Computed values

Q: What does DFT (LDA) give for CuAgInSn (No. 156) (+1% biaxial strain in the (10-10) plane)?
A: The calculated E_g is 0.00 eV.

Task: estimate the DFT (r2SCAN) result for Ge3Si2C3 (No. 156) (remark: doubtful: it includes the strain energy of another functional's geometry).
Answer: heat of formation 0.43 eV per atom

Task: estimate the PET-MAD-S 1.6 (machine-learned potential) result for AlIn3NSb3 (No. 160) (-1.2% biaxial strain in the (0001) plane).
Answer: total energy per atom referenced to zero strain 2.465 meV atom⁻¹ and average in-plane normal stress (+ tensile, − compressive) -1.214 GPa

Q: What does DFT (PBEsol) give for ordered Zr0.5Ti0.5O2 (No. 216)?
A: The calculated density is 2.059 g/cm³, the unit-cell edge length a is 8.686 angstrom and the average Zr-site bond length (4 nearest neighbors) is 1.953 angstrom.
Experiment gives Zr0.5Ti0.5O2 (orthorhombic, Pbcn) a density of 5.06 g/cm³.

Task: estimate the DFT (PBEsol) result for La2ScBiO6 (No. 146).
Answer: unit-cell edge length a 5.953 angstrom, c 14.72 angstrom, calculated density 6.923 g/cm³ and mean nearest-neighbor separation 2.196 angstrom

Task: estimate the DFT (PBEsol) result for PbCd3S2Se2 (No. 8) (+2% biaxial strain in the (100) plane, other dimensions held).
Answer: total energy per atom referenced to zero strain 5.538 meV atom⁻¹ and average in-plane normal stress (+ tensile, − compressive) 1.716 GPa

Task: estimate the DFT (PBEsol) result for ordered Cd0.5Zn0.5S0.5Se0.5 (No. 156) (+1% biaxial strain in the (0001) plane).
Answer: volume per atom 24.4 Å³/atom

Q: What does CHGNet 0.3.0 (machine-learned potential) give for Ti5NbN6 (C2/m) (-3% biaxial strain in the (001) plane)?
A: The volume per atom is 9.6 Å³/atom.

Q: What does GLLB-SC give for ordered In0.25Al0.75P (No. 6) (at 1 GPa)?
A: The directional harmonic mean hole mass ⟨1/m_h*⟩⁻¹ is 0.437 m_0.

Q: What does DFT (PBEsol) give for Hf3Ta3BC5 (No. 8) (+0.8% biaxial strain in the (001) plane)?
A: The maximum distance from C to its first-shell neighbors is 2.322 angstrom and the ε_⊥ (normal to the (001) plane) is -0.474 %.

Task: estimate the PET-OMat-S (machine-learned potential) result for NiAs-type TiAs (started as NiAs type).
Answer: heat of formation -0.90 eV per atom

Q: What does DFT (PBE) give for ScInAlN3 (P3m1) (-1.5% biaxial strain in the (10-10) plane)?
A: The directional harmonic mean hole mass ⟨1/m_h*⟩⁻¹ is 0.681 m_0.

Q: What does DFT (PBEsol) give for GaAlO3 (No. 155) (+1.5% biaxial strain in the (0001) plane, other dimensions held) (remark: without LO-TO splitting)?
A: The highest optical phonon frequency at Γ is 670 1/cm.

Task: estimate the DFT (PBE) result for V-phase Nb4Ni4Si7.
Answer: heat of formation -0.64 eV per atom

Q: What does optB86b-vdW+U give for hexagonal Gd2O3 (No. 164)?
A: The calculated E_g is 3.85 eV.
When Gd2O3 (Ia-3) is measured, the band gap is 5.4 eV (at an unstated temperature).

Task: estimate the DFT (r2SCAN) result for Ta2S5 (Cmmm) (at 4.5 GPa).
Answer: maximum distance from S to its first-shell neighbors 2.502 angstrom and volume change -5.503 %

Task: estimate the DFT (PBEsol) result for Ta3SbO10 (Pmm2) (-1.2% uniaxial strain along [001]).
Answer: directional harmonic mean hole mass ⟨1/m_h*⟩⁻¹ 1.897 m_0, total energy per atom referenced to zero strain 1.869 meV atom⁻¹ and applied uniaxial stress (σ > 0 for tension) -3.483 GPa

Q: What does r2SCAN+D3(BJ) give for cubic RuO4?
A: The calculated E_g is 2.59 eV.

Task: estimate the DFT (r2SCAN) result for Ga5InAs6 (No. 156).
Answer: directional harmonic mean hole mass ⟨1/m_h*⟩⁻¹ 0.127 m_0

Q: What does DFT (PBE) give for BAlAsSb (No. 25) (remark: doubtful)?
A: The electronic density of states near the Fermi level (within about 0.2 eV) is 0.063 states/eV per atom.

Q: What does DFT (r2SCAN) give for PbSnSSe (No. 38) (at 6 GPa)?
A: The volume per atom is 23.9 Å³/atom.

Q: What does PET-OMAD-S (machine-learned potential) give for InB4Sb5 (No. 160)?
A: The bulk modulus B_0 is 68 GPa.

Task: estimate the DFT (LDA) result for Al3PAs2 (No. 44) (+2% uniaxial strain along [010]).
Answer: average electron effective mass 0.35 m_0

Task: estimate the DFT (PBE) result for ordered SnSe1.25S0.75 (No. 8) (-1% uniaxial strain along [100]).
Answer: volume per atom 26.6 Å³/atom